Crystal, Space group, System, Theory, Remark, Result, experiment
rock-salt strontium telluride, -, -, DFT (r2SCAN), -, bulk modulus 35 GPa, bulk modulus 40 GPa
La3Ni, Pnma, -, rev-vdW-DF2, -, lattice constant a 7.093 Å; lattice constant b 10.107 Å; lattice constant c 6.518 Å, -
Li2WO3(TeO3), P2_1/c, -, r2SCAN+rVV10, -, lattice constant a 5.366 Å; lattice constant b 12.821 Å; lattice constant c 8.461 Å; cell angle β 124.90 degrees, -
cubic lithium sulfide, -, -, vdW-DF2, -, energy of formation -1.57 eV/atom, formation enthalpy -441.4 kJ/mol (298.15 K)
orthorhombic lithium thioindate, -, -, LAK, -, lattice constant a 6.989 Å; lattice constant b 8.129 Å; lattice constant c 6.587 Å, "a = 6.887, b = 8.05, c = 6.474 Å (diffraction, on the paper's own axes)"
B32 LiIn, -, -, revPBE, -, energy of formation -0.25 eV/atom, -
pyrochlore Sn2Ta2O7, -, structure from r2SCAN relaxation, B3LYP, -, calculated least direct gap 2.91 eV, -
B11 TiAu, P4/nmm, -, revPBE+D3, -, lattice constant a 3.277 Å; lattice constant c 5.996 Å, "a = 3.33 Å (TiCu type (B11), room-temperature phase)"
fluorite cadmium fluoride, -, -, r2SCAN+D3, -, bulk modulus 116 GPa, bulk modulus 105.4 GPa (adiabatic)
LaAu2Ge2, I4/mmm, -, r2SCAN+rVV10, -, lattice constant a 4.443 Å; lattice constant c 10.459 Å, "a = 4.422, c = 10.45 Å (ThCr2Si2-type tetragonal, 300 K, powder XRD)"
chalcopyrite zinc tin arsenide, -, based on the r²SCAN-rVV10 crystal structure, PBE0, -, calculated band gap 1.31 eV, band gap 0.75 eV
lacunar spinel GaV4S8, F-43m, -, rVV10, -, energy of formation -0.96 eV/atom, -
xenotime ytterbium phosphate, -, -, DFT (r2SCAN), in its own antiferromagnetic order, net moment 0.00 μB/atom, -
B2 PdAl, -, -, DFT (PBEsol), -, energy of formation -0.90 eV/atom, PdAl (phase not stated): formation enthalpy -39 kcal/mol (298 K)
cubic vanadium monoxide, -, -, PBE0, -, calculated band gap 3.99 eV, -
sulvanite copper niobium selenide, P-43m, structure from r2SCAN relaxation, r2SCANh, -, calculated least direct gap 2.62 eV, "smallest direct gap 2.45 eV (powder, optical absorption)"